First-principles data

InCuO2 in P4mm by DFT (PBEsol) -> average volume per atom 12.1 Å³/atom; vs observed: InCuO2 (R-3m): volume 13.60 Å³/atom (diffraction)
Sn3Ge2SiN8 in C2/m, +1% [001] uniaxial strain by DFT (PBEsol) -> distance from N to its farthest first-shell neighbor 2.146 Å, average lateral strain -0.245 %
AgLuPF in R3m by SevenNet-l3i5+D3(BJ) (machine-learned potential) -> average volume per atom 16.1 Å³/atom
NiCuCoRh in Pmm2, Pmm2 configuration, 50% heteroatomic pairs by AM05 -> calculated Eg 0.00 eV
Ge2BiTaO6 in Amm2 by DFT (PBEsol) -> average volume per atom 15.2 Å³/atom
Sn3ZnO4 in P4mm, pressurized to 4.5 GPa by DFT (LDA) -> average electron effective mass 0.44 m0
zinc blende ZnSe, ε_biax = -1.5% in the (110) plane by Stillinger-Weber (force field) -> energy relative to the unstrained structure 3.443 meV atom⁻¹, average in-plane stress (tensile positive) -1.646 GPa
TiZrBa2O6 in P4mm, ε_biax = +1.5% in the (110) plane by PET-OMAD-S (machine-learned potential) -> energy relative to the unstrained structure 5.705 meV atom⁻¹, average in-plane stress (tensile positive) 4.139 GPa
Sn2ScKO6 in P4/mmm by DFT (PBE) -> average volume per atom 13.2 Å³/atom
ZrO2 in Fm-3m, on the lattice of CeO2 by SCAN (remark: doubtful) -> lowest optical-branch frequency at the BZ center (negative for an imaginary mode) -175.3 cm^-1
NiPtRu3Si5 in P4mm by MACE-MPA-0 (machine-learned potential) -> formation energy per atom -0.47 eV atom⁻¹
In6TeSe3S2, sheet by DFT (r2SCAN) (remark: doubtful) -> electron affinity χ 4.37 eV
MoTaSe3Te, nanosheet, ε_biax = -1% in plane by DFT (r2SCAN) (remark: doubtful) -> work function Φ 5.53 eV
Nb2CN in Pmmn, +1% [001] uniaxial strain by DFT (PBEsol) -> density of electronic states g(E) within roughly 0.2 eV on either side of the Fermi level 0.418 states/eV per atom, energy relative to the unstrained structure 1.177 meV atom⁻¹, σ_uniaxial (tensile > 0) 3.824 GPa
Ga3InO6 in R3 by DFT (r2SCAN) -> average electron effective mass 0.23 m0
YCl3 in P63/m, -2.4% [0001] uniaxial strain by DFT (r2SCAN) -> average volume per atom 24.5 Å³/atom; vs observed: unstrained YCl3 (C2/m): volume 31.05 Å³/atom (diffraction)
SnGeSi4 in P3m1, -0.75% uniaxial strain along [1-100] by DFT (PBE) -> lattice parameter a 4.016 Å, c-axis length 9.927 Å, ρ 3.619 g/cc, mean distance to the closest neighbouring atom 2.422 Å, shortest bond length from Sn to its first coordination sphere 2.530 Å, distance from Sn to its farthest first-shell neighbor 2.622 Å
CoFe3B4 in Pm, uniaxial ε_[001] = +2%, ε⊥ = 0 by DFT (PBE) -> net spin moment 0.45 Bohr magnetons per atom
Mg3Sb2As2P2 in Cmm2 by MACE-MPA-0 (machine-learned potential) -> average volume per atom 27.0 Å³/atom
Al3NPAs in P3m1 by DFT (LDA) -> calculated Eg 0.00 eV
FeCl3, nanosheet by DFT (PBE) (remark: not the ground state) -> valence band maximum below the vacuum level 7.22 eV
VMn2SbSe5, nanosheet by DFT (PBE) -> net spin moment 1.27 Bohr magnetons per atom
MgZnO2 in Cm, +2% biaxial strain in the (100) plane by DFT (r2SCAN) -> average volume per atom 12.0 Å³/atom
VNbO4 in Pmn21, +2.25% [010] uniaxial strain by DFT (PBEsol) -> lattice parameter a 2.970 Å, lattice constant b 9.577 Å, c-axis length 4.611 Å, ρ 5.264 g/cc, mean distance to the closest neighbouring atom 1.921 Å, shortest bond length from Nb to its first coordination sphere 1.867 Å